DFT results

[PET-OMat-S (machine-learned potential)] Ge4C (space group I-4m2) (remark: without LO-TO splitting): highest phonon wavenumber at q = 0 (without LO–TO splitting) = 538 1/cm
[PET-OMAD-S (machine-learned potential)] AlIn2P2As (space group I-4m2) (remark: without LO-TO splitting): highest phonon wavenumber at q = 0 (without LO–TO splitting) = 393 1/cm
[DFT (PBE)] β-cobalt aluminide, +2% uniaxial strain along [111], other dimensions held (remark: without LO-TO splitting): highest phonon wavenumber at q = 0 (without LO–TO splitting) = 325 1/cm
[PBE+D3(BJ)] ordered InTe0.25Se0.5S0.25 (space group P3m1) (remark: without LO-TO splitting): highest phonon wavenumber at q = 0 (without LO–TO splitting) = 245 1/cm
[MACE-MPA-0 (machine-learned potential)] Ti2KCP (space group P4mm), -2.25% biaxial strain in the (110) plane, other dimensions held (remark: without LO-TO splitting): highest phonon wavenumber at q = 0 (without LO–TO splitting) = 441 1/cm
[rVV10] ordered W0.25Mo0.75O3 (space group Pm), -2.4% biaxial strain in the (001) plane (remark: without LO-TO splitting): highest phonon wavenumber at q = 0 (without LO–TO splitting) = 1014 1/cm
[GFN1-xTB (tight binding)] ordered W0.25Mo0.75S1.25Se0.75 (space group Pm), +6.75% shear strain between [010] and [001] (remark: doubtful: it relaxed to a cell whose proportions differ from the given one's by over 8%; without LO-TO splitting): highest phonon wavenumber at q = 0 (without LO–TO splitting) = 404 1/cm
[DFT (PBEsol)] BSbO4 (space group I41/amd) (remark: without LO-TO splitting): highest phonon wavenumber at q = 0 (without LO–TO splitting) = 965 1/cm
[DFT (PBE)] ordered CsCdCl1.5I1.5 (space group P-4m2) (remark: without LO-TO splitting): highest phonon wavenumber at q = 0 (without LO–TO splitting) = 211 1/cm
[DFT (PBEsol)] orthorhombic magnesium silicon nitride (space group Pna2_1), +2.4% biaxial strain in the (010) plane (remark: without LO-TO splitting): highest phonon wavenumber at q = 0 (without LO–TO splitting) = 917 1/cm [lab value: unstrained MgSiN2 (wurtzite-derived orthorhombic, Pna21): highest zone-centre phonon = 1026 cm⁻¹ (powder, Raman)]
[PET-MAD-S 1.6 (machine-learned potential)] ZnCa3F8 (space group Cmmm) (remark: without LO-TO splitting): highest phonon wavenumber at q = 0 (without LO–TO splitting) = 409 1/cm
[DFT (PBEsol)] BeF2 (space group P6222) (remark: without LO-TO splitting): highest phonon wavenumber at q = 0 (without LO–TO splitting) = 870 1/cm
[GFN1-xTB (tight binding)] GeBi2Te4 (space group I-4m2) (remark: without LO-TO splitting): highest phonon wavenumber at q = 0 (without LO–TO splitting) = 148 1/cm [lab value: GeBi2Te4 (R-3m): highest zone-centre phonon = 152 cm⁻¹ (single crystal, 300 K, Raman scattering)]
[DFT (PBE)] ordered In0.5Ga0.5P0.5As0.5 (space group R3m), -1% biaxial strain in the (0001) plane (remark: without LO-TO splitting): highest phonon wavenumber at q = 0 (without LO–TO splitting) = 328 1/cm
[PBE+D3(BJ)] indium monoselenide, free-standing 2D crystal (remark: without LO-TO splitting): highest phonon wavenumber at q = 0 (without LO–TO splitting) = 226 1/cm
[MACE-MPA-0 (machine-learned potential)] Al2LuScO6 (space group I-42m) (remark: without LO-TO splitting): highest phonon wavenumber at q = 0 (without LO–TO splitting) = 835 1/cm